[HSE06 hybrid DFT] rhombohedral MoO12Sc6 (No. 148): calculated electronic band gap = 3.8 eV
[HSE06 hybrid DFT] orthorhombic Au3Ba8O16RhSr2 (No. 25): calculated electronic band gap = 2.3 eV
[HSE06 hybrid DFT] triclinic Ga8P8SSe31 (No. 1): calculated electronic band gap = 2.2 eV
[HSE06 hybrid DFT] tetragonal BiLaSe (No. 129): calculated electronic band gap = 0.0 eV
[HSE06 hybrid DFT] monoclinic Ca2O8Pb3 (No. 12): calculated electronic band gap = 2.5 eV
[optB86b-vdW] AlSiTe3 (P-31m): calculated electronic band gap = 1.0 eV
[r2SCAN meta-GGA] orthorhombic AlPt2Tb (No. 62) (remark: 4f levels left out): calculated electronic band gap = 0.0 eV
[HSE06 hybrid DFT] Ba2BiNbO6 (R-3): calculated electronic band gap = 3.1 eV [measured: Ba2BiNbO6 (double perovskite, R-3): band gap = 2.8 eV (film, 300 K, UV-vis-NIR absorption)]